Computed values

magnesium telluride (MgTe) (P4/nmm); HSE06+D3; calculated band gap: 2.65 eV [measured: MgTe (F-43m): band gap = 3.67 eV (2 K)]
ZnZr (P4/nmm); hybrid DFT (HSE06) (remark: doubtful: it includes the strain energy of another functional's geometry); formation energy: -0.17 eV per atom
RuPtAl2 (Pmmm); DFT-PBEsol; transverse speed of sound in a polycrystal: 3.046 km/s; elastic Debye temperature: 424.4 K
nickel gallium sulfide (NiGa2S4) (C2/m); BEEF-vdW; volume: 20.7 Å³ per atom